Simulation summary

Crystal & Symmetry & Method & Calculated band gap [eV] & measured \\
\hline
NaAg2Zn3 & P6/mmm & DFT (r2SCAN) & 0.00 & - \\
silver tetraiodomercurate(II) & P-42m & hybrid DFT (HSE06) & 2.03 & Ag2HgI4 (I-4): band gap 2.45 eV (nanostructure, diffuse reflectance) \\